First-principles data

When Hf2TaNbWC5 [Cm] is calculated with PBEsol, the E_form is -0.68 eV/atom. We ran PET-OMAD-S+D3(BJ) (machine-learned potential) on LiBiCl4 [C2/m] and found that its E_form is -1.35 eV/atom. When TaSn2S3Se3 [Cm] is calculated with r2SCAN+D3(BJ)+SOC (remark: doubtful: it includes the strain energy of another functional's geometry), the E_form is -0.66 eV/atom. We ran PBEsol on In3Al3AsP5 [Cm] and found that its E_form is -0.36 eV/atom. When Cr2Al (I4/mmm) is measured, the formation enthalpy is -32.7 kJ/mol, or -0.113 eV/atom (C11). We ran PBE on MoSi2-type Cr2Al and found that its E_form is -0.09 eV/atom. When Si2C [C2221] is calculated with r2SCAN, the E_form is 0.39 eV/atom. When a two-dimensional (2D) nanosheet of NbOBrI [C2] (1-layer) is calculated with MACE-MPA-0+D3(BJ) (machine-learned potential), the E_form is -1.61 eV/atom. When ordered Si0.25Ge0.75O2 [P3m1] is calculated with rSCAN (remark: doubtful: it includes the strain energy of another functional's geometry), the E_form is -1.96 eV/atom. We ran LDA on RuCoAl2 [P4/mmm] (remark: doubtful: it includes the strain energy of another functional's geometry) and found that its E_form is -0.65 eV/atom. When BiSbSeTe2 [P2/m] is calculated with PBE+D3 (remark: doubtful: it includes the strain energy of another functional's geometry), the E_form is -0.25 eV/atom. When In2GaAlN4 [P3m1] is calculated with r2SCAN+D3(BJ) (remark: doubtful: it includes the strain energy of another functional's geometry), the E_form is -0.55 eV/atom. When a two-dimensional (2D) nanosheet of BiSb3Te6 [Pm] (1-layer) is calculated with MACE-MPA-0+D3(BJ) (machine-learned potential), the E_form is -0.07 eV/atom. When a two-dimensional (2D) nanosheet of Sb2Se3 [Pnma] (1-layer) is calculated with LDA (remark: doubtful: it includes the strain energy of another functional's geometry), the E_form is -0.12 eV/atom. When AlTaO4 [C2/c] is calculated with revTPSS (remark: doubtful: it includes the strain energy of another functional's geometry), the E_form is -2.88 eV/atom. Measurements on TaSi2 (P6222) find a formation enthalpy of -116 kJ/mol (298.15 K). We ran PBE on TaSi2 [I4/mmm] and found that its E_form is -0.40 eV/atom. When Ga3P2N [Cc] is calculated with PBE, the E_form is -0.33 eV/atom. As measured, PtSb2 (Pa-3) has a formation enthalpy of -159.6 kJ/mol (powder, high-temperature direct synthesis calorimetry). We ran vdW-DF-cx on pyrite-type PtSb2 [Pa-3] (remark: doubtful: it includes the strain energy of another functional's geometry) and found that its E_form is -0.38 eV/atom. When ordered CaSi1.25Ge0.75 [R3m] is calculated with PBEsol, the E_form is -0.44 eV/atom. When ScGaO3 [R32] is calculated with r2SCAN, the E_form is -2.93 eV/atom. When Fe2Pt8CoNi5 [I-42m] is calculated with PBE, the E_form is -0.12 eV/atom. In experiments on CuSe2 (Pnnm), the formation enthalpy is -39.31 kJ/mol (powder, 298.15 K, EMF). When marcasite-type CuSe2 is calculated with PBE (remark: doubtful: it includes the strain energy of another functional's geometry), the E_form is -0.08 eV/atom. We ran PET-OMat-S (machine-learned potential) on Ga4AlP5 [R3m] and found that its E_form is -0.46 eV/atom. When TiVCN [P4/mmm] is calculated with PET-MAD-S 1.6 (machine-learned potential), the E_form is -1.24 eV/atom. When Pb3Zr2TiO9 [Pm] is calculated with vdW-DF (remark: doubtful: it includes the strain energy of another functional's geometry), the E_form is -2.59 eV/atom.